Calculated properties

At the r²SCAN level, BaSr2Pb3SeS5 in Cm shows a mean electron mass of 0.30 electron masses.

According to AM05, Ti3Fe3Ir3InGa2 in Imm2 has a density of states within about 0.4 eV of the Fermi level of 0.398 states/eV per atom.

According to HSE06, KBeAs in P-6m2 has a lowest optical phonon at the zone centre (negative if imaginary) of 106.1 cm⁻¹.

According to GGA-PBEsol, Cs2Mg2PAs in P4mm has a bulk modulus of 22 GPa.

At the r2SCAN+rVV10 level, AlAs (aluminum arsenide) in P4/nmm (remark: without LO-TO splitting) shows a top optical phonon of 394 cm⁻¹. In the lab, AlAs (zinc blende, F-43m) shows a highest zone-centre phonon of 363 cm⁻¹ (Raman).

According to revTPSS, NiAu3 in P4/mmm has a volume of 15.3 Å³ per atom.

At the HISS level, Y2CuAgSn in Pm shows a volume of 22.8 Å³ per atom.

According to LAK, B2 CoGa in Pm-3m (+2% uniaxial strain along [001]) has an energy relative to the unstrained cell of 1.882 meV/atom and a uniaxial stress, positive in tension of 2.306 GPa.

At the GGA-PBEsol level, MoAg2 in R-3m shows a density of states within about 0.2 eV of the Fermi level of 0.676 states/eV per atom, a mean Fermi velocity of 6.100 10⁵ m/s, a shear modulus (Hill average) of 34.25 GPa, a Young's modulus (Hill average) of 96.17 GPa, an elastic constant C11 of 241.7 GPa and an elastic constant C12 of 210.4 GPa.

According to GGA-PBEsol, La2Cu2SbP in P-6m2 has a volume of 21.7 Å³ per atom.

According to HSE06, MgHgSiGeP4 in I-4 has a calculated band gap of 2.11 eV.

According to HSE03, MgYInCu in F-43m has a density of states within about 0.2 eV of the Fermi level of 0.312 states/eV per atom and a mean Fermi velocity of 8.274 10⁵ m/s.

According to PET-OMat-S (machine-learned potential), MoCu in Amm2 has an energy of formation of 0.28 eV per atom.

At the r2SCAN+D3(BJ) level, LaBiO4 in I41/a shows a volume of 14.8 Å³ per atom.

At the r2SCANh level, Mg4P2O in I4/mmm shows a volume of 15.4 Å³ per atom.

At the PET-MAD-S 1.6 (machine-learned potential) level, CdSc3Ag2 in P4/mmm shows a volume of 20.6 Å³ per atom.